Task: estimate the r2SCAN result for Lu2Ni21B6 (space group No. 225).
Answer: V/N 10.1 Å^3/atom

Q: What does r2SCAN give for Sr2Al2SiO7 (space group P21)?
A: The V/N is 13.5 Å^3/atom.

Q: What does r2SCAN give for Zr4Cu2In5 (space group No. 10)?
A: The V/N is 20.4 Å^3/atom.

Q: What does HSE06 give for Bi2Te2O7 (space group No. 12)?
A: The V/N is 17.6 Å^3/atom.

Task: estimate the HSE06 result for Ca4NF5 (space group Immm).
Answer: V/N 15.1 Å^3/atom

Q: What does HSE06 give for spinel MgRh2O4?
A: The V/N is 11.0 Å^3/atom.
As measured, it has a volume of 11.08 Å³/atom (diffraction).

Q: What does r2SCAN+rVV10 give for Hf2Zr2O (space group No. 164)?
A: The V/N is 18.6 Å^3/atom.

Q: What does r2SCAN give for Rh2As (space group No. 62)?
A: The V/N is 14.3 Å^3/atom.

Task: estimate the r2SCAN+U result for K3Cr(O2)4 (space group No. 121).
Answer: V/N 14.1 Å^3/atom
In the lab, it shows a volume of 14.14 Å³/atom (173 K, diffraction).

Q: What does r2SCAN give for Sr24Hf6O35Te (space group P1)?
A: The V/N is 16.2 Å^3/atom.

Q: What does r2SCAN give for BaCN2 (space group I4/mcm)?
A: The V/N is 16.3 Å^3/atom.

Q: What does r2SCAN give for Sc2GeS (space group No. 141)?
A: The V/N is 19.4 Å^3/atom.

Q: What does r2SCAN give for Bi16Sc15TaO48 (space group No. 146)?
A: The V/N is 13.7 Å^3/atom.

Task: estimate the r2SCAN result for Ac2Pt4Ge (space group No. 11).
Answer: V/N 22.3 Å^3/atom

Q: What does r2SCAN give for La3Pt2Si3 (space group No. 63)?
A: The V/N is 23.3 Å^3/atom.

Task: estimate the r2SCAN result for C14 MgIr2.
Answer: V/N 16.2 Å^3/atom
As measured, MgIr2 (P63/mmc) has a volume of 16.17 Å³/atom (diffraction).

Q: What does PBEsol give for SrRh2B2 (space group Fddd)?
A: The V/N is 14.8 Å^3/atom.
Experimentally, it has a volume of 15.02 Å³/atom (diffraction).

Q: What does r2SCAN give for ScInTe3 (space group No. 166) (no spin)?
A: The V/N is 35.0 Å^3/atom.

Task: estimate the r2SCAN result for Cu15Al4Ge (space group No. 123).
Answer: V/N 12.1 Å^3/atom

Task: estimate the r2SCAN result for RbScO2 (space group No. 166).
Answer: V/N 14.7 Å^3/atom
Experiment gives RbScO2 (P63/mmc) a volume of 14.63 Å³/atom (diffraction).

Task: estimate the r2SCANh result for Bi8BeIr7O32 (space group P1).
Answer: V/N 12.6 Å^3/atom

Q: What does vdW-DF3-opt2 give for La2PoI2 (space group No. 164)?
A: The V/N is 39.0 Å^3/atom.

Task: estimate the HSE06 result for CuCd2GaS4 (space group No. 8).
Answer: V/N 23.0 Å^3/atom

Q: What does r2SCAN+rVV10 give for NaYbS2 (space group No. 166)?
A: The V/N is 21.6 Å^3/atom.
In the lab, it shows a volume of 21.68 Å³/atom (293 K, diffraction).

Q: What does r2SCAN+rVV10 give for MgPTe3 (space group No. 12)?
A: The V/N is 30.5 Å^3/atom.

Task: estimate the r2SCAN+rVV10 result for PrSbO4 (space group No. 14).
Answer: V/N 13.4 Å^3/atom

Task: estimate the PBEsol result for monoclinic Nb6C5 (space group No. 12).
Answer: V/N 11.9 Å^3/atom
When it is measured, the volume is 12.00 Å³/atom (diffraction).

Q: What does r2SCAN+U give for baddeleyite (ZrO2)?
A: The V/N is 11.8 Å^3/atom.
In experiments on it, the volume is 11.73 Å³/atom (298 K, diffraction).

Q: What does r2SCAN give for BaMg2O3 (space group Cmc21) (no spin)?
A: The V/N is 15.0 Å^3/atom.

Q: What does r2SCAN give for Ti4SnSb (space group No. 187)?
A: The V/N is 18.2 Å^3/atom.

Q: What does r2SCAN+rVV10 give for Au3InSb2 (space group No. 63)?
A: The V/N is 22.9 Å^3/atom.

Task: estimate the r2SCAN0 result for TlSr23Zr4O32 (space group No. 65).
Answer: V/N 17.2 Å^3/atom